Calculated properties

[PBE] ordered Cd₀.₅Hg₀.₅S₀.₅Te₀.₅ (space group #123): near-Fermi-level density of states (DOS, window half-width ≈ 0.2 eV) = 0.301 states/eV per atom, average band velocity magnitude at EF = 6.832 10⁵ m/s
[LAK] CuPb2Sn2 (space group Ccc2), on the lattice of AuPb2Sn2: near-Fermi-level density of states (DOS, window half-width ≈ 0.2 eV) = 0.523 states/eV per atom
[SCAN] Ti₂Nb (space group #164): near-Fermi-level density of states (DOS, window half-width ≈ 0.2 eV) = 1.221 states/eV per atom
[LDA] Pb₂TiNbO₆ (space group #123): near-Fermi-level density of states (DOS, window half-width ≈ 0.2 eV) = 0.231 states/eV per atom, largest on-site spin moment = 0.000 Bohr magnetons
[WC] L12 Ni3Fe (space group Pm-3m): near-Fermi-level density of states (DOS, window half-width ≈ 0.2 eV) = 0.739 states/eV per atom, spin polarization P close to the Fermi level = -57.24 %, largest on-site spin moment = 2.802 Bohr magnetons [measured: ordered moment = 2.75 μB (for Fe, neutron diffraction)]
[LDA] SnWS4 (space group P2/m), at 1 GPa: near-Fermi-level density of states (DOS, window half-width ≈ 0.2 eV) = 0.292 states/eV per atom
[TPSS] Ir₅PdGe₂Si (space group #38), at 3 GPa: near-Fermi-level density of states (DOS, window half-width ≈ 0.2 eV) = 0.925 states/eV per atom
[PBE] Li₆CoPb₂ (space group #189): near-Fermi-level density of states (DOS, window half-width ≈ 0.2 eV) = 0.626 states/eV per atom, spin polarization P close to the Fermi level = -57.20 %, largest on-site spin moment = 1.429 Bohr magnetons